Computed values

[PET-OMAD-S (machine-learned potential)] B19 MoIr (space group Pmma) (remark: without LO-TO splitting): ω_max(Γ) = 233 cm^-1
[PET-OMAD-S (machine-learned potential)] B2 ScIr (space group Pm-3m) (remark: without LO-TO splitting): ω_max(Γ) = 211 cm^-1
[DFT-PBEsol] rock-salt yttrium monoselenide (remark: without LO-TO splitting): ω_max(Γ) = 213 cm^-1
[DFT-PBEsol] Al2CGe (space group P63/mmc) (remark: without LO-TO splitting): ω_max(Γ) = 605 cm^-1
[DFT-PBEsol] NbSiC2 (space group P3m1) (remark: without LO-TO splitting): ω_max(Γ) = 715 cm^-1
[PET-OMat-S+D3(BJ) (machine-learned potential)] 2H-carborundum (remark: without LO-TO splitting): ω_max(Γ) = 834 cm^-1 [experiment: SiC (3-layer polytype, F-43m): highest zone-centre phonon = 795 cm⁻¹ (Raman)]
[PET-OMat-S (machine-learned potential)] alpha-tungsten monocarbide (remark: without LO-TO splitting): ω_max(Γ) = 613 cm^-1
[rigid-ion Morse (force field)] CaZnO2 (space group I4_1/amd) (remark: without LO-TO splitting): ω_max(Γ) = 609 cm^-1
[SevenNet-l3i5 (machine-learned potential)] NbVMo (space group I4mm) (remark: without LO-TO splitting): ω_max(Γ) = 193 cm^-1
[DFT-PBEsol] otavite (cadmium(II) carbonate) (space group R-3c) (remark: without LO-TO splitting): ω_max(Γ) = 1389 cm^-1 [experiment: highest zone-centre phonon = 1393 cm⁻¹ (powder, Raman at ambient conditions)]
[DFT-PBEsol] Hg2STe (space group P-4m2) (remark: without LO-TO splitting): ω_max(Γ) = 211 cm^-1
[DFT-PBEsol] HfSiC2 (space group P3m1), under uniaxial strain of +1% in the [1-100] direction (remark: without LO-TO splitting): ω_max(Γ) = 780 cm^-1
[DFT-r2SCAN] Nb2RuCu (space group I4/mmm) (remark: without LO-TO splitting): ω_max(Γ) = 247 cm^-1
[PET-OMAD-S (machine-learned potential)] ZrNi2Si2 (space group I4/mmm) (remark: without LO-TO splitting): ω_max(Γ) = 492 cm^-1
[PET-OMat-S (machine-learned potential)] HfNiGe (space group F-43m) (remark: without LO-TO splitting): ω_max(Γ) = 237 cm^-1
[DFT-PBEsol] WSi3C4 (space group P3m1) (remark: without LO-TO splitting): ω_max(Γ) = 832 cm^-1
[PET-OMAD-S (machine-learned potential)] AlB2-type yttrium diboride (remark: without LO-TO splitting): ω_max(Γ) = 620 cm^-1
[PET-OMAD-S (machine-learned potential)] YAg2 (space group I4/mmm), on the lattice of ScAg2 (remark: without LO-TO splitting): ω_max(Γ) = 221 cm^-1
[DFT-PBEsol] CuAu-ordered InGaP2 (remark: without LO-TO splitting): ω_max(Γ) = 337 cm^-1 [experiment: InGaP2 (alloy, F-43m): highest zone-centre phonon = 372 cm⁻¹ (infrared transmission)]
[PET-OMAD-S (machine-learned potential)] antifluorite Li2S (space group Fm-3m), at 15 GPa (remark: without LO-TO splitting): ω_max(Γ) = 517 cm^-1 [experiment: Li2S (Fm-3m) at ambient pressure: highest zone-centre phonon = 373 cm⁻¹ (powder, Raman spectroscopy)]
[DFT (LDA)] 2H-SnS2 (space group P-3m1), at 3 GPa (remark: without LO-TO splitting): ω_max(Γ) = 335 cm^-1 [experiment: SnS2 (P-3m1) at ambient pressure: highest zone-centre phonon = 339 cm⁻¹ (single crystal, room-temperature far-infrared reflectivity)]
[DFT-PBEsol] ScAl2GaN4 (space group R-3m) (remark: without LO-TO splitting): ω_max(Γ) = 758 cm^-1
[DFT-PBEsol] NiSi3P4 (space group I-42m) (remark: without LO-TO splitting): ω_max(Γ) = 500 cm^-1
[PET-OMat-S (machine-learned potential)] Ti3CdC (space group Pm-3m) (remark: without LO-TO splitting): ω_max(Γ) = 643 cm^-1
[DFT-PBEsol] AgAlO2 (space group P63/mmc), at 4 GPa (remark: without LO-TO splitting): ω_max(Γ) = 801 cm^-1 [experiment: AgAlO2 (3-layer polytype, R-3m) at ambient pressure: highest zone-centre phonon = 711 cm⁻¹ (powder, Raman)]
[PET-OMat-S (machine-learned potential)] HfW3Al2C2 (space group P3m1) (remark: without LO-TO splitting): ω_max(Γ) = 657 cm^-1
[DFT-PBEsol] L12 YIn3 (remark: without LO-TO splitting): ω_max(Γ) = 167 cm^-1
[DFT-PBEsol] NaInSe2 (space group R-3m) (remark: without LO-TO splitting): ω_max(Γ) = 200 cm^-1
[DFT-PBEsol] LaNi2P2 (space group I4/mmm) (remark: without LO-TO splitting): ω_max(Γ) = 331 cm^-1
[DFT-PBEsol] beta-cristobalite silicon(IV) oxide (space group I-42d) (remark: without LO-TO splitting): ω_max(Γ) = 1110 cm^-1 [experiment: SiO2 (rutile (stishovite), P42/mnm): highest zone-centre phonon = 967 cm⁻¹ (Raman scattering)]
[DFT-PBEsol] cubic dimagnesium stannide, with the lattice vectors of Mg2Pb (remark: without LO-TO splitting): ω_max(Γ) = 204 cm^-1 [experiment: unstrained Mg2Sn (antifluorite, Fm-3m): highest zone-centre phonon = 221 cm⁻¹ (ceramic, 300 K, Raman spectroscopy)]
[DFT-PBEsol] cubic barium difluoride (space group Fm-3m) (remark: without LO-TO splitting): ω_max(Γ) = 243 cm^-1 [experiment: highest zone-centre phonon = 240.9 cm⁻¹ (fluorite, single crystal, 300 K, Raman spectroscopy)]